How well do first-principles methods describe NaMn7O12 (Im-3)?

Lattice constant a
- expt.: 7.304 Å (experimental cell quoted from J. Solid State Chem. 6)
- expt.: 7.308 Å (CaCu3Mn4O12 type)
- calculated, PBE+U: 7.435 Å